Simulation summary

Formula & Symmetry & Method & Volume per atom [Å3/atom] & experimental value \\
\hline
TiCs$_{2}$O$_{3}$ & Cmcm & r²SCAN+rVV10 & 22.9 & - \\
CaCdMn11Al7Si11O44(AsO4) & P1 & r²SCAN+U & 10.1 & - \\
NiAlO$_{5}$As & P$\bar{1}$ & r²SCAN+U & 10.4 & - \\
NiCoW$_{4}$B$_{4}$ & Pmmm & r2SCAN meta-GGA & 10.2 & - \\
Na3Ga3SiSe8 & P-1 & r²SCAN+rVV10 & 25.5 & - \\
Rb2GdLuO4 & P2/m & r²SCAN+rVV10 & 16.7 & - \\
ZnNi$_{9}$La$_{4}$CsGe$_{10}$ & I$\bar{4}$m2 & r2SCAN meta-GGA & 18.9 & - \\
AlRu$_{15}$CrGe$_{15}$ & R3 & r2SCAN meta-GGA & 14.3 & - \\
A-Gd$_{2}$O$_{3}$ & - & r²SCAN+rVV10 & 14.0 & Gd2O3 (Ia-3): volume = 15.70 Å³/atom (diffraction) \\
LaBO$_{3}$ & C2/c & r2SCAN meta-GGA & 12.6 & LaBO3 (Pnma): volume = 12.52 Å³/atom (diffraction) \\
KPt8Si8 & P422 & r2SCAN meta-GGA & 18.8 & - \\
RuLa$_{5}$S$_{4}$ & I4/m & r2SCAN meta-GGA & 26.1 & - \\